Computed values

Calculations on tetragonal MgNi$_{2}$In [No. 123] with GGA-PBEsol yield a softest optical mode frequency at q = 0 (negative if unstable) of 91.97 cm-1, a basal-plane ρ$_{e}$-ph at 300 K of 8.005 μΩ·cm, a c-axis ρ$_{e}$-ph at 300 K of 6.694 μΩ·cm, a total EPC strength λ of 0.240 and an electronic MFP λ$_{e}$ (T = 300 K) of 13.42 nm.

With PBEsol+U, we obtain for rhombohedral SrWO$_{4}$ [No. 166] a computed E$_{gap}$ of 1.7 eV.

With r²SCAN, we obtain for K2Li2PtO4 [C2/m] a lattice parameter along the a axis of 11.77 Å, a unit-cell edge length b of 3.254 Å, a cell length c of 5.970 Å, a density of 5.383 g/cm3, a mean nearest-neighbor separation of 2.069 Å and a conventional unit cell angle β of 108.7 deg.

With HSE, we obtain for zinc-blende MgSe [F-43m] a computed E$_{gap}$ of 3.6 eV. As measured, it has a band gap of 4.05 eV (zinc blende, 300 K).

With HSE06+D3, we obtain for monoclinic SiSSe [No. 12] a lattice parameter along the a axis of 11.84 Å, a unit-cell edge length b of 5.694 Å, a cell length c of 5.706 Å, a density of 2.736 g/cm3, a mean nearest-neighbor separation of 2.177 Å and a conventional unit cell angle β of 118.6 deg. Experimentally, SiSSe (phase not stated) has a density of 2.63 g/cm³ (orthorhombic, shock-synthesised).

Calculations on trigonal Sn$_{2}$GeSSe$_{5}$ [No. 156] with MS0 (remark: doubtful: the gap is so narrow that the bands may be inverted) yield a harmonic average of the effective mass of holes over crystal directions of 0.576 m0.

Calculations on Li2H4O2BrI [Pmm2] (-0.5% uniaxial strain along [001]) with GGA-PBEsol yield a softest optical mode frequency at q = 0 (negative if unstable) of 44.12 cm-1, a ⟨ε$_{∞}$⟩ of 3.289 and a static refractive index n(0) averaged over directions of 1.814.

With r²SCAN, we obtain for trigonal SrPtWO$_{6}$ [No. 149] (in the unit cell of BaPtWO$_{6}$) (remark: without LO-TO splitting) a highest-frequency Γ mode without LO–TO splitting of 739 cm-1.

With r²SCAN, we obtain for Ca2CdAs2 [Cmc21] a volume of 25 Å3/atom. When it is measured, the volume is 25.44 Å³/atom (296 K, diffraction).

With PET-OMAD-S (machine-learned potential), we obtain for cubic AuAg [No. 227] an E$_{form}$ of 0.0 eV atom⁻¹. In experiments on Ag0.5Au0.5 (alloy, Fm-3m), the formation enthalpy is -0.95 kcal/mol (solid solution).

With HSE06+D3, we obtain for orthorhombic CaO$_{4}$Br$_{2}$ [No. 68] (in the unit cell of SrO$_{4}$Br$_{2}$) a computed smallest direct gap of 3.666 eV.

Calculations on tetragonal Co$_{4}$NiPtGa$_{6}$ [No. 139] (under 15 GPa) with PET-OMat-S (machine-learned potential) yield a volume of 12 Å3/atom.

With GGA-PBEsol, we obtain for NaLi4NBr2 [R-3m] a harmonic average of the effective mass of holes over crystal directions of 1.032 m0, a G$_{Hill}$ of 20.87 GPa, a Young's modulus (Voigt–Reuss–Hill average) of 51.94 GPa, a stiffness matrix element C11 of 61.88 GPa and a stiffness matrix element C12 of 24.36 GPa.

With r²SCAN, we obtain for orthorhombic LuAl$_{2}$N$_{3}$ [No. 44] a conduction-band effective mass of 0.49 m0.

Calculations on rhombohedral Be$_{2}$CdZn$_{2}$S$_{5}$ [No. 160] (+3% biaxial strain parallel to (11$\bar{2}$0)) with HSE yield a computed smallest direct gap of 2.801 eV, a strain energy of 15.47 meV atom⁻¹ and a mean in-plane stress (negative in compression) of 4.278 GPa.

Calculations on orthorhombic Co$_{10}$TiAl [No. 44] with PBEsol+DMFT yield a computed E$_{gap}$ of 0.0 eV.